Simulation summary

(0001) surface of ruthenium with every fcc hollow occupied by one hydrogen atom, O atom (in HO2; bonded to H and O, and to Ru of the surface) of reacted O2 (turned into HO2 (with H from the slab, on Ru)), adsorbed at an areal density of 0.99/nm² / r2SCAN on r2SCAN+rVV10 geometries (remark: other products may be lower) / Q_Bader of O (ground state): -0.70 e / final-state partial charge on O from Bader analysis, including the charge of the core hole: -0.59 e / screening electrons gained by the adsorbate with the core hole (Bader count, which overstates charge transfer): 0.79
gaseous CoH(chd), name: (1,3-cyclohexadiene)hydridocobalt / r2SCAN-D4//ωB97X-D3(BJ) (remark: not checked against measurements; a ground state's spin is unsure) / adiabatic electron affinity: 0.54 eV / anion VDE: 1.11 eV
C at the coincidence interface of Ir(111) with N-terminated WC-type TaN(0001), most stable site, one solute atom per 1.02 nm², matched at 16:13 surface cells, rotated by 13.9°, TaN strained by 2.7% and 2.7% / DFT-r2SCAN (remark: an idealized interface, with no sites tried inside the TaN) / distance between the carbon solute and its closest iridium neighbor: 1.90 Å / distance between the carbon solute and its closest nitrogen neighbor: 2.57 Å / q_Bader of the C solute: -0.34 e / V_Voronoi of the C solute: 13.6 Å³
hexagonal ZnSrSi (space group #194), after r2SCAN structural relaxation / DFT-r2SCAN / average carrier speed at the Fermi level: 4.61 ×10⁵ m/s
uncoated TiN(100) substrate, ordered monolayer of the phosphonic acid C4H11O3P (R-PO(OH)2 → RPO3H* + ½ H2, R = butyl), surface density 4.48 molecules per nm², 2 in each cell / r2SCAN+rVV10 on rev-vdW-DF2 geometries (remark: not checked against measurements) / reaction energy per molecule relative to the uncoated surface and gas-phase molecules (negative = favorable): -3.65 eV / work function of the surface without the monolayer: 2.78 eV
gas-phase dissociation InCl2(OEt) → InCl(OEt) + Cl / ωB97M-V//ωB97X-D3(BJ) (remark: not checked against measurements) / bond cleavage energy at 0 K: 3.75 eV
orthorhombic Cu5As2 (space group #72), axis convention c < a < b / DFT-r2SCAN / a-axis length: 5.937 Å / cell length b: 11.464 Å / lattice parameter c: 5.521 Å; vs measured: a = 5.977, b = 11.577, c = 5.491 Å (diffraction, on the paper's own axes)
gas-phase dissociative ionization e⁻ + GeMe2I2 → GeMe2I⁺ + I + 2 e⁻ / CCSD(T)//ωB97X-D3(BJ) (remark: not checked against measurements) / thermodynamic energy threshold E_thr at 0 K: 9.66 eV
β-SiC, Zn_Si / DFT-r2SCAN (remark: the spin is unsure) / number of unpaired spins in charge state 0: 2 / number of unpaired spins in charge state -1: 1 / number of unpaired spins in charge state -2: 0.0 / on-site magnetic moment of Zn in the -1 charge state, integrated over the PAW sphere: 0.08 μ_B
V_O with added S near the a-Al2O3/a-InGa3Zn2O8 interface, 0.3 Å deep in a-InGa3Zn2O8, measured from interface 1 / DFT-HSE06 (remark: one site in one model; includes a wider rearrangement of the stack; a lower structure may be missing; an unsure charge correction; not checked against measurements) / passivation reaction energy (negative if exothermic) exchanging atoms with orthorhombic S8 (Fermi level at mid-gap of amorphous InGa3Zn2O8): 0.13 eV / passivation reaction energy using H2S as the source and giving off H2 (negative for exothermic), with EF at mid-gap of amorphous InGa3Zn2O8: 0.56 eV
monoclinic Al9Co2 (space group #14) / r2SCAN+rVV10//rev-vdW-DF2 / ΔEf: -0.28 eV/atom; vs measured: formation enthalpy -330 kJ/mol
amorphous-phase InGaZnO4, O atom (neighbours Ga at 1.79 Å (which has 4 O), Zn at 1.91 Å (4 O), Zn at 1.93 Å (4 O)), quenched, defect-free, sample ID 5, 1 eV broadening applied, energy calibrant: measured ZnO peak / LAK with a full core hole on r2SCAN geometries (remark: not checked against measurements; a learned potential made the glass) / cross section at the 1st of 3 maxima in the O K-edge NEXAFS spectrum: 0.59 Mb / X-ray absorption cross-section σ at the 2nd of 3 O K-edge peaks: 1.00 Mb / photoabsorption cross-section σ at the 3rd of 3 O K-edge peaks: 1.04 Mb
amorphous hydrogenated silicon carbonitride (a-SiCN:H) containing 39 at.% hydrogen (Si36N22C28H54 model), reaction Si-N + H2 → Si-H + H-N of one molecule with one Si-N bond, at one 1.77 Å bond picked for a low product, with the attacked Si bonded to 1 H, 1 N and 2 C, and the leaving N to 1 H and 2 Si at angles of 114° and 121° to the bond, in the product / r2SCAN+rVV10 (remark: the glass is a bond-switching model) / Bader effective charge of the Si being attacked: 2.70 e / partial charge (Bader) on the leaving N: -1.60 e / QTAIM charge of the molecule's attacking H atom: -0.66 e / q_Bader(transferred H): 0.40 e
monoclinic Re2ScO6 (space group #14), relaxed using the r2SCAN functional, b the shortest axis and a the longest / PBEsol + Boltzmann transport with a constant mean free path (remark: not checked against measurements) / transverse ordinary magnetoresistance Δρ/ρ0 (three-axis mean, B × mean free path = 100 T·nm): 1.5 % / transverse ordinary magnetoresistance Δρ/ρ0 (three-axis mean, B × mean free path = 1000 T·nm): 53 % / ordinary (orbital) longitudinal magnetoresistance averaged over three axes at a field–mean-free-path product of 100 T nm: 0.84 % / ordinary (orbital) longitudinal magnetoresistance averaged over three axes at a field–mean-free-path product of 1000 T nm: 22 %
gaseous RhF5, name: rhodium pentafluoride / binary-encounter-Bethe (BEB) theory on Hartree-Fock orbitals with an ωB97M-V threshold (remark: not checked against measurements; its ionization threshold is unsure; Hartree-Fock's electronic state may differ from DFT's) / peak electron-impact TICS: 8.04 Å² / electron energy at the ionization cross section maximum: 129 eV
the second intermediate in the aqueous cleavage of the Si-N bond of Si(NHSiH3)2(OH)-NHSiH3 (a cluster model of silicon nitride) by F⁻, 3 further explicit waters, etchant at 1 mol/L, associative path; at this point: adduct / ωB97M-V/SMD//B3LYP-D4 / Si-N Wiberg bond order (bond to the leaving group): 0.44 / net atomic charge of the silicon centre from intrinsic atomic orbitals: 1.78 e / IAO-derived partial atomic charge on the N being displaced: -0.96 e / Wiberg bond index of the newly formed Si–F bond: 0.45